When monoclinic Na3Co3Ge4O14 (space group Cm, monoclinic) is calculated with DFT-r2SCAN, the mean atomic volume is 11.4 Å³/atom. We ran DFT-HSE06 on orthorhombic germanium(II) sulfide (space group Pnma, orthorhombic) and found that its theoretical smallest direct gap is 1.70 eV. Measurements on it find a smallest direct gap of 1.7 eV (single crystal, 20 K, photoreflectance). We ran DFT-PBEsol on the (101) surface plane of orthorhombic calcium rhenium carbide (Ca2ReC2) (space group Pnma, orthorhombic) and found that its surface energy γ is 1.19 J/m². We ran DFT-r2SCAN on hexagonal zirconium beryllium germanide (ZrBeGe) (space group P63/mmc, hexagonal) and found that its heat of formation is -0.71 eV/atom. When tetragonal cadmium telluride (CdTe2) (space group P-421m, tetragonal) is calculated with DFT-HSE06, the theoretical bandgap is 1.47 eV. Experiment gives CdTe2 (Pa-3) a band gap of 1.08 eV (film, indirect gap). We ran DFT-r2SCAN on the (001) surface of Dy2GeSe (space group C2/c) and found that its E_vac − E_F is 3.81 eV. We ran DFT-HSE06 on monoclinic silver magnesium fluoride (Ag2MgF8) (space group P21/c, monoclinic) and found that its theoretical bandgap is 3.19 eV. When the (310) surface of Ag2Mg2CdTe4 (space group C2/m) is calculated with r²SCAN+rVV10, the surface energy γ is 0.41 J/m².